Calculated properties

Formula, Space group, Case, Method, Remark, Result, measured
Sn3Ge3N8, Pm, -3% biaxial strain in the (001) plane, PBEsol, -, length of lattice vector a 8.020 Å; cell parameter along the b axis 3.145 Å; c lattice constant 8.548 Å; mass per unit volume 5.947 g/cm^3; mean nearest-neighbour distance 1.884 Å; min. Ge–1NN distance 1.817 Å, -
rhombohedral BiAgSe2, -, -, PBEsol, -, length of lattice vector a 4.133 Å; c lattice constant 19.28 Å; mass per unit volume 8.294 g/cm^3; mean nearest-neighbour distance 2.843 Å; min. Se–1NN distance 2.807 Å; maximum first-shell Se–neighbour separation r_max 2.950 Å, "a = 4.165, c = 19.793 Å (diffraction); BiAgSe2 (P-3m1): density = 7.95 g/cm³ (300 K, X-ray density)"
ordered InAs0.5Sb0.5, No. 115, external pressure of 4.5 GPa, PBE, -, length of lattice vector a 4.407 Å; c lattice constant 6.228 Å; mass per unit volume 5.852 g/cm^3; mean nearest-neighbour distance 2.669 Å; min. As–1NN distance 2.638 Å; maximum first-shell As–neighbour separation r_max 2.638 Å, -
VSbO2F2, No. 15, -, PBE+U, -, length of lattice vector a 12.07 Å; cell parameter along the b axis 5.113 Å; c lattice constant 5.620 Å; conventional unit cell angle β 103.7 °, -
GaMn3Li2O8, No. 13, -, PBE+U, -, length of lattice vector a 5.891 Å; cell parameter along the b axis 5.981 Å; c lattice constant 10.15 Å; conventional unit cell angle β 125.4 °, -
MnSrLiF6, No. 9, -, PBE+U, -, length of lattice vector a 5.189 Å; cell parameter along the b axis 9.326 Å; c lattice constant 10.55 Å; conventional unit cell angle β 91.10 °, -
Al2Cu3Co2, No. 160, -, PBEsol, -, length of lattice vector a 2.609 Å; c lattice constant 42.68 Å; mass per unit volume 7.174 g/cm^3; mean nearest-neighbour distance 2.504 Å; min. Co–1NN distance 2.426 Å; maximum first-shell Co–neighbour separation r_max 2.609 Å, -
Zn2MgO3, No. 36, -1% uniaxial deformation along [010], PBEsol, -, length of lattice vector a 3.275 Å; cell parameter along the b axis 16.66 Å; c lattice constant 5.200 Å; mass per unit volume 4.753 g/cm^3; mean nearest-neighbour distance 1.967 Å; min. Zn–1NN distance 1.966 Å, -
TiCs2F6, No. 164, +1.2% uniaxial deformation along [1-100], r²SCAN, -, length of lattice vector a 6.255 Å; c lattice constant 4.934 Å; mass per unit volume 4.283 g/cm^3; mean nearest-neighbour distance 2.161 Å; min. F–1NN distance 1.884 Å; maximum first-shell F–neighbour separation r_max 1.885 Å, "unstrained TiCs2F6 (P-3m1): density = 4.1 g/cm³; unstrained TiCs2F6 (hexagonal, P-3m1): a = 6.15, c = 4.96 Å (X-ray diffraction)"
lonsdaleite Si, -, +2.4% uniaxial deformation along [0001], r²SCAN, -, length of lattice vector a 3.817 Å; c lattice constant 6.488 Å; mass per unit volume 2.278 g/cm^3; mean nearest-neighbour distance 2.357 Å; min. Si–1NN distance 2.357 Å; maximum first-shell Si–neighbour separation r_max 2.408 Å, "unstrained Si (α): density = 2.33 g/cm³ (298 K); unstrained Si (δ-Si, α-La type, P63/mmc): a = 3.8, c = 6.28 Å (decompressed from β-Si)"
CdPbTe2, No. 187, external pressure of 3 GPa, rev-vdW-DF2, -, length of lattice vector a 4.381 Å; c lattice constant 17.74 Å; mass per unit volume 6.473 g/cm^3; mean nearest-neighbour distance 2.828 Å; min. Te–1NN distance 2.723 Å; maximum first-shell Te–neighbour separation r_max 3.006 Å, -
half-Heusler NiScSb, -, -, PBEsol, -, length of lattice vector a 6.034 Å; mass per unit volume 6.815 g/cm^3; mean nearest-neighbour distance 2.613 Å, "a = 6.076 Å (half-Heusler, MgAgAs type, 300 K, powder X-ray diffraction)"
Sr2MoCrO6, P4/mmm, -, LDA, not the ground state, length of lattice vector a 3.869 Å; c lattice constant 7.636 Å; mass per unit volume 6.090 g/cm^3; mean nearest-neighbour distance 2.054 Å; min. Mo–1NN distance 1.930 Å; maximum first-shell Mo–neighbour separation r_max 1.934 Å, -
ordered Hf0.5Ti0.5Te2, No. 164, -1% uniaxial deformation along [11-20], PBE+D3(BJ), -, length of lattice vector a 3.789 Å; c lattice constant 12.96 Å; mass per unit volume 7.641 g/cm^3; mean nearest-neighbour distance 2.807 Å; min. Ti–1NN distance 2.760 Å; maximum first-shell Ti–neighbour separation r_max 2.767 Å, -
Hf3N2, No. 160, -, PBE, -, length of lattice vector a 3.189 Å; c lattice constant 23.82 Å; mass per unit volume 13.38 g/cm^3; mean nearest-neighbour distance 2.253 Å; min. Hf–1NN distance 2.237 Å; maximum first-shell Hf–neighbour separation r_max 2.315 Å, -
GaInPAs, No. 115, (001)-plane biaxial strain: -0.75%, PBEsol, -, length of lattice vector a 4.038 Å; c lattice constant 11.66 Å; mass per unit volume 5.071 g/cm^3; mean nearest-neighbour distance 2.461 Å; min. Ga–1NN distance 2.395 Å; maximum first-shell Ga–neighbour separation r_max 2.457 Å, -
AlInCdO4, No. 160, +1% uniaxial deformation along [0001], PBE, -, length of lattice vector a 3.349 Å; c lattice constant 27.54 Å; mass per unit volume 5.924 g/cm^3; mean nearest-neighbour distance 2.024 Å; min. Al–1NN distance 1.867 Å; maximum first-shell Al–neighbour separation r_max 1.934 Å, -
AlB3N3P, No. 25, -, PBE+D3(BJ), -, length of lattice vector a 2.796 Å; cell parameter along the b axis 6.553 Å; c lattice constant 5.009 Å; mass per unit volume 2.395 g/cm^3; mean nearest-neighbour distance 1.549 Å, -
SnS2, No. 227, -, PBEsol, -, length of lattice vector a 10.35 Å; mass per unit volume 4.376 g/cm^3; mean nearest-neighbour distance 2.572 Å, "SnS2 (hexagonal, P-3m1): density = 4.5 g/cm³"
8H-ZnS, No. 186, (0001)-plane biaxial strain: +0.8%, r²SCAN, -, length of lattice vector a 3.839 Å; c lattice constant 24.78 Å; mass per unit volume 4.091 g/cm^3; mean nearest-neighbour distance 2.337 Å; min. Zn–1NN distance 2.335 Å; maximum first-shell Zn–neighbour separation r_max 2.345 Å, "unstrained ZnS (8H, P63mc): a = 3.82, c = 24.96 Å; unstrained ZnS (phase not stated): density = 4.09 g/cm³ (298 K, CVD)"
perovskite BiSrO3, -, (001)-plane biaxial strain: +1.5%, r²SCAN, -, length of lattice vector a 6.047 Å; cell parameter along the b axis 6.232 Å; c lattice constant 10.38 Å; mass per unit volume 7.216 g/cm^3; mean nearest-neighbour distance 2.237 Å; min. Bi–1NN distance 2.124 Å, "BiSrO3 (P21/c): a = 5.948 Å (diffraction refinement in P21/n, on the paper's own axes)"
ordered WS1.75Se0.25, No. 6, +0.5% uniaxial deformation along [010], PBE+D3(BJ), -, length of lattice vector a 5.479 Å; cell parameter along the b axis 3.184 Å; c lattice constant 12.22 Å; mass per unit volume 8.092 g/cm^3; mean nearest-neighbour distance 2.416 Å; min. Se–1NN distance 2.528 Å, -
PdCo2RuSi8, No. 47, -, PBEsol, -, length of lattice vector a 3.769 Å; cell parameter along the b axis 5.831 Å; c lattice constant 7.522 Å; mass per unit volume 5.525 g/cm^3; mean nearest-neighbour distance 2.322 Å; min. Si–1NN distance 2.278 Å, -
CoNiGeSi, Pmm2, +0.8% uniaxial strain along [001], PBEsol, -, length of lattice vector a 2.962 Å; cell parameter along the b axis 3.341 Å; c lattice constant 4.792 Å; mass per unit volume 7.646 g/cm^3; mean nearest-neighbour distance 2.364 Å; min. Co–1NN distance 2.345 Å, -
tetragonal NaBH4, No. 137, -, PBEsol, doubtful, length of lattice vector a 4.226 Å; c lattice constant 5.758 Å, "a = 4.332 Å (low-temperature tetragonal, below 190 K, X-ray diffraction)"
CoYB4, No. 55, -, PBE, -, length of lattice vector a 5.892 Å; cell parameter along the b axis 11.41 Å; c lattice constant 3.379 Å, -
ZnNaP, No. 129, -1.5% uniaxial deformation along [001], PBEsol, -, length of lattice vector a 4.019 Å; c lattice constant 6.744 Å; mass per unit volume 3.638 g/cm^3; mean nearest-neighbour distance 2.617 Å; min. P–1NN distance 2.472 Å; maximum first-shell P–neighbour separation r_max 2.472 Å, unstrained ZnNaP (P4/nmm): a = 4.066 Å
BaAg2Ga, R-3m, +0.5% biaxial strain in the (0001) plane, PBEsol, -, length of lattice vector a 4.590 Å; c lattice constant 17.00 Å; mass per unit volume 6.788 g/cm^3; mean nearest-neighbour distance 2.850 Å; min. Ag–1NN distance 2.694 Å; maximum first-shell Ag–neighbour separation r_max 2.821 Å, -
Ta2Nb4AsP5, Imm2, +3% uniaxial strain along [001], r²SCAN, -, length of lattice vector a 3.323 Å; cell parameter along the b axis 3.326 Å; c lattice constant 35.59 Å; mass per unit volume 8.133 g/cm^3; mean nearest-neighbour distance 2.552 Å; min. Ta–1NN distance 2.538 Å, -
TaHfO4, No. 166, -1.5% uniaxial deformation along [0001], PBE, -, length of lattice vector a 3.570 Å; c lattice constant 17.38 Å; mass per unit volume 11.00 g/cm^3; mean nearest-neighbour distance 2.169 Å; min. Ta–1NN distance 2.158 Å; maximum first-shell Ta–neighbour separation r_max 2.177 Å, -
MoZrC2, No. 123, +2.25% uniaxial deformation along [001], PBEsol, -, length of lattice vector a 3.172 Å; c lattice constant 4.561 Å; mass per unit volume 7.645 g/cm^3; mean nearest-neighbour distance 2.243 Å; min. C–1NN distance 2.243 Å; maximum first-shell C–neighbour separation r_max 2.280 Å, -
bcc Cr, -, -, PBEsol, -, length of lattice vector a 2.817 Å; mass per unit volume 7.724 g/cm^3; mean nearest-neighbour distance 2.440 Å, "a = 2.878 Å (bcc), density = 7.1 g/cm³ (bcc, 293 K)"